B5P3AsSb (R3m) | r2SCAN | ΔH_f -0.14 eV per atom
Na2ScSbSe4 (P2/m) | PBEsol | ΔH_f -1.11 eV per atom
WC-type NbN (P-6m2), at 5 GPa | r2SCAN | density of states within about 0.2 eV of the Fermi energy 0.090 states/eV per atom | Hill shear modulus 235.8 GPa | VRH Young's modulus 578.6 GPa | elastic tensor component C11 631.2 GPa | elastic tensor component C12 232.8 GPa | elastic tensor component C13 154.3 GPa; vs measured: NbN (hexagonal epsilon-NbN, P63/mmc) at ambient pressure: shear modulus 200.5 GPa (ceramic, 300 K, ultrasonic interferometry); NbN (ε, hexagonal, P63/mmc) at ambient pressure: Young's modulus 480 GPa
GaAl3P3Sb (Cm) | r2SCAN | lowest optical-branch frequency at the BZ center (negative for an imaginary mode) 66.70 cm-1
DyHBr2 (P6_3/mmc) | LDA | maximum spin magnetic moment on a single atom 4.860 μ_B
CoCuAl2 (P4/mmm), on the lattice of TiCuAl2 | PBEsol+DMFT | maximum dynamically screened moment of a d shell in the paramagnetic state 0.422 μ_B | max. d-shell μ_inst 1.445 μ_B | quasiparticle mass enhancement 1.575
MgGeN2 (P3m1), -2% uniaxial strain along [0001] | PET-MAD-S 1.6 (machine-learned potential) | volume 11.8 Å³ per atom
InGeTe3 (R-3) | vdW-DF3-opt1 | volume 31.1 Å³ per atom